Compound	Symmetry	Method	Volume [Å³ per atom]	measured
AlGaSe3	Cc	WC	27	-
SrTa$_2$O$_6$	P4/mmm, no. 123	PBEsol	14	SrTa2O6 (Pnma): volume = 13.12 Å³/atom (diffraction)